First-principles data

Formula & Symmetry & Case & experimental value & Method & Volume [Å³/atom] \\
\hline
Mg₂VO₃ & Immm & - & - & PBEsol & 9 \\
CaPb₂Hf₃O₉ & Cmmm & under 4.5 GPa pressure & - & PET-OMat-S (machine-learned potential) & 14 \\
BaZrAs₂ & P6₃/mmc & +1% (101̄0) biaxial strain & - & r2SCAN & 27 \\
ZrHfCu & P4/mmm & - & - & PBEsol & 18 \\
Ni₃AlZn₂Ga & C2/m & -2.4% (010) biaxial strain & - & PBEsol & 13 \\
Pb₄Zn₂Se₃Te₃ & C2/m & under 3 GPa pressure & - & PBEsol & 26 \\
alpha-tantalum & - & +0.5% (111) biaxial strain & unstrained Ta (Im-3m): volume = 18.06 Å³/atom (diffraction) & LAK & 19 \\
CoPt₂Ge₄ & C2/m & - & - & r2SCAN & 16 \\